First-principles data

Q: What does PBE give for Cu2AuAl (Fm-3m) (at 5 GPa) (remark: without LO-TO splitting)?
A: The highest-frequency Γ mode without LO–TO splitting is 241 1/cm.

Q: What does MACE-MPA-0 (machine-learned potential) give for IrCu (Cmmm) (remark: without LO-TO splitting)?
A: The highest-frequency Γ mode without LO–TO splitting is 211 1/cm.

Measurements on unstrained CoSi (B20 cubic, P213) find a highest zone-centre phonon of 423.4 cm⁻¹ (single crystal, 40 K, inelastic neutron scattering).
Q: What does r2SCAN give for B20 CoSi (P213) (+2.4% biaxial strain in the (111) plane) (remark: without LO-TO splitting)?
A: The highest-frequency Γ mode without LO–TO splitting is 439 1/cm.

Task: estimate the PBEsol result for YScAlN3 (P3m1) (remark: without LO-TO splitting).
Answer: highest-frequency Γ mode without LO–TO splitting 659 1/cm